Volume: calculated and measured

K3YbSi2O7 (P63/mcm). Experiment gives 15.13 Å³/atom (diffraction). Calculations give 15.17 Å³/atom with r²SCAN.

Cu2Sc2O5 (Pna21). Experiment gives 11.26 Å³/atom (diffraction). Calculations give 11.11 Å³/atom with r²SCAN+U+rVV10, 11.09 Å³/atom with PBEsol, 11.22 Å³/atom with HSE06, 11.22 Å³/atom with r²SCAN+U and 11.21 Å³/atom with r²SCAN.

Ba5P4 (Pnma). Experiment gives 32.10 Å³/atom (diffraction). Calculations give 31.65 Å³/atom with PBEsol and 32.25 Å³/atom with r²SCAN+rVV10.

NaSn2F5 (P42/nbc). In the lab it is 17.40 Å³/atom (diffraction). Calculations give 17.21 Å³/atom with r²SCAN.